Computed values

Q: What does r2SCAN meta-GGA give for HgMnSeTe in #8?
A: The incompressibility is 44 GPa.

Q: What does SevenNet-0 (machine-learned potential) give for NiSiTi in #12?
A: The incompressibility is 164 GPa.

Task: estimate the DFT (PBEsol) result for Ti4NiAg in P4/mmm.
Answer: incompressibility 138 GPa

Q: What does WC give for PPdSc in #216?
A: The incompressibility is 130 GPa.

Q: What does PET-OMat-S (machine-learned potential) give for BaCaGe2Zn2 in #44?
A: The incompressibility is 42 GPa.

Q: What does PET-OMAD-S (machine-learned potential) give for B1 MgO?
A: The incompressibility is 163 GPa.
In the lab, MgO (Fm-3m) shows a bulk modulus of 160 GPa (NaCl-type cubic, powder, 300 K, synchrotron XRD in diamond-anvil cell).

Task: estimate the DFT (PBEsol) result for Bi2Sb6Sn3 in #160.
Answer: incompressibility 46 GPa

Task: estimate the PET-OMat-S (machine-learned potential) result for AlAs5B4 in #160.
Answer: incompressibility 104 GPa